PET-OMAD-S (machine-learned potential) predicts that Ga2AlAs3 in Cmc2_1 has an elastic Debye temperature of 322.1 K.
PET-MAD-S 1.6+D3(BJ) (machine-learned potential) gives ordered Ga0.4Al0.6As(11-20) in R3m (t_film = 4.1 Å) a surface energy of 0.77 J/m².
r2SCAN meta-GGA predicts that In3YN4 in P2_1/m has a mean distance from In to its 6 nearest neighbours of 2.352 Å.
DFT (PBEsol) predicts that F substituting for O (site 3 of 3) in a sheet of SbAsO4 (1 in 16) has a net spin moment of the cell of 1 μB and a largest spin moment on one atom of 0.235 μB.
DFT (PBEsol) predicts that TiSi3C4(11-20) in P3m1 (t_film = 6.3 Å) has an ionization potential of 5.02 eV.
DFT (PBEsol) predicts that SrHfO3(001) in Pnma (t_film = 8.6 Å) has a surface energy of 1.35 J/m².
Experiment gives Sb2Se3 (orthorhombic, Pbnm setting, Pnma) an ionisation energy of 5.13 eV ((100) face, XPS valence band edge and secondary electron cut-off). PBE+D3(BJ) gives a freestanding sheet of rhombohedral Sb2Se3 (2-layer) an ionization potential of 5.15 eV.
PW91 gives Ge3Si2C3(11-20) in P3m1 (t_film = 4.9 Å) a work function of 4.46 eV.